We ran r2SCAN+rVV10 on La2Te5 in Cmcm and found that its magnetization M is 0.0 μ_B/atom. We ran r2SCANh on MgSiAsP in I212121 and found that its magnetization M is 0.0 μ_B/atom. When SnHo3N in Pm-3m is calculated with GGA-PBEsol (remark: 4f moments left out), the magnetization M is 0.0 μ_B/atom. When TiW3P4 in P-6m2 is calculated with r²SCAN, the magnetization M is 0.0 μ_B/atom. We ran r²SCAN on Co19Pr5B6 in P6/mmm (remark: 4f moments left out; the magnetic order is undecided) and found that its magnetization M is 0.6 μ_B/atom. When it is measured, the saturation moment per atom is 0.79 μB (saturation magnetization). When rhombohedral aluminum carbide is calculated with HSEsol, the magnetization M is 0.0 μ_B/atom. We ran HSE on SrW2O6 in Pnma and found that its magnetization M is 0.1 μ_B/atom. We ran r2SCAN+U on β-nickel oxalate and found that its magnetization M is 0.0 μ_B/atom. When ZrHfN in P3m1 is calculated with r²SCAN, the magnetization M is 0.0 μ_B/atom. When GaTa3C2 in P63/mmc is calculated with r²SCAN, the magnetization M is 0.0 μ_B/atom. We ran r²SCAN on Ga4Co5Mn in P4/mmm and found that its magnetization M is 0.5 μ_B/atom. When HfVSi in I4/mmm is calculated with r²SCAN (remark: the magnetic order is undecided), the magnetization M is 0.0 μ_B/atom. When OsRb2O2F4 in I4/mmm is calculated with rev-vdW-DF2, the magnetization M is 0.0 μ_B/atom. We ran r2SCAN+rVV10 on SnAg7 in Fm-3m and found that its magnetization M is 0.0 μ_B/atom. We ran HSE on Sc2GeTe4 in C2/m and found that its magnetization M is 0.0 μ_B/atom. When Ba2AsI in R-3m is calculated with r2SCAN+rVV10, the magnetization M is 0.0 μ_B/atom. We ran r²SCAN on Zr8C4N3 in C2/m and found that its magnetization M is 0.0 μ_B/atom. We ran r2SCAN+rVV10 on GaPr3Te2 in C2/m (remark: 4f moments left out) and found that its magnetization M is 0.0 μ_B/atom. When ZnIr2Li6 in R-3m is calculated with r²SCAN, the magnetization M is 0.0 μ_B/atom. When Y2B3C2 in Cmmm is calculated with r²SCAN, the magnetization M is 0.0 μ_B/atom. We ran r2SCAN+rVV10 on DyInO3 (dysprosium indate) in P63cm (remark: 4f moments left out) and found that its magnetization M is 0.0 μ_B/atom. When Ga4GeSb2Te in I-4 is calculated with HSE, the magnetization M is 0.0 μ_B/atom. When CaLu2O4 in Pnma is calculated with r²SCAN, the magnetization M is 0.0 μ_B/atom. When La2I3Cl3 in Cm is calculated with r²SCAN, the magnetization M is 0.0 μ_B/atom. We ran r2SCAN+rVV10 on BiScO3 in R3c and found that its magnetization M is 0.0 μ_B/atom. We ran r²SCAN on Y2CF2 in P-3m1 and found that its magnetization M is 0.0 μ_B/atom. We ran HSE06+D3 on alpha-lanthanum sulfide and found that its magnetization M is 0.0 μ_B/atom. When spinel manganese gallate is calculated with r²SCAN, the magnetization M is 0.0 μ_B/atom. When Sn3Zr5 in P63/mcm is calculated with r²SCAN, the magnetization M is 0.0 μ_B/atom. We ran r2SCANh on LiNO3 (lithium nitrate) in R-3c and found that its magnetization M is 0.0 μ_B/atom. When P2-sodium cobalt oxide is calculated with r2SCAN+U, the magnetization M is 0.0 μ_B/atom. We ran r2SCAN+rVV10 on GaZnCuSe3 in C2221 and found that its magnetization M is 0.0 μ_B/atom.